Computed values

TiNi3Si4 [Pmc21], neutral point defect V_{Si} (site 4 of 4), supercell of 32 atoms by LDA => N(E) within ~0.4 eV of EF 0.466 states/eV per atom
HfZr5NbN7 [R3m] by PBEsol => N(E) within ~0.4 eV of EF 0.332 states/eV per atom
YCo2P2 [P-3m1], neutral point defect V_{Co}, supercell of 30 atoms by HSE06 => N(E) within ~0.4 eV of EF 0.456 states/eV per atom
PtAu2Zn [I-4m2] by BEEF-vdW => N(E) within ~0.4 eV of EF 0.259 states/eV per atom
IrPt11Pd8Si10 [C2] by r2SCAN+SOC => N(E) within ~0.4 eV of EF 0.351 states/eV per atom
SrPdAuSn2 [Cmme] by HSE06 => N(E) within ~0.4 eV of EF 0.351 states/eV per atom
CrAu5 [Cmmm], neutral point defect O_{i}, supercell of 24 atoms by BEEF-vdW => N(E) within ~0.4 eV of EF 0.407 states/eV per atom, spin polarization around the Fermi energy -8.75 %, total spin moment per cell 1.503 μB, maximum atom-resolved spin moment 3.685 μB
WV2O6 [P42/mnm] by r2SCAN+rVV10 => N(E) within ~0.4 eV of EF 0.375 states/eV per atom, spin polarization around the Fermi energy 99.06 %, maximum atom-resolved spin moment 1.550 μB; vs observed: ordered moment = 0.9 μB (for V, neutron powder diffraction)
Zr6AuAg [I4/mmm] by PBEsol => N(E) within ~0.4 eV of EF 0.834 states/eV per atom
IrIn8O8 [I4/mmm], neutral point defect C_{i}, supercell of 34 atoms by r2SCAN => N(E) within ~0.4 eV of EF 0.004 states/eV per atom, total spin moment per cell 0.000 μB, maximum atom-resolved spin moment 0.000 μB
Mg2Rh [Cmcm] by LDA => N(E) within ~0.4 eV of EF 0.301 states/eV per atom
Ta2Au [Fmmm], point defect Zr_{Ta}, 8.33% Zr doping by optB88-vdW => N(E) within ~0.4 eV of EF 0.702 states/eV per atom
Ca2PdCuP2 [P-6m2], point defect Pt_{Pd}, 1-in-4 replacement by PBEsol (remark: doubtful) => N(E) within ~0.4 eV of EF 0.280 states/eV per atom
V7Rh [I4/mmm] by HSE12 => N(E) within ~0.4 eV of EF 0.651 states/eV per atom
1T-NbTe2 [P-3m1], point defect Bi_{Nb}, 25% Bi doping by LDA (VWN) => N(E) within ~0.4 eV of EF 0.630 states/eV per atom
SrCa3Zn8 [P3m1], neutral point defect V_{Zn} (site 4 of 4), supercell of 36 atoms by LDA => N(E) within ~0.4 eV of EF 0.493 states/eV per atom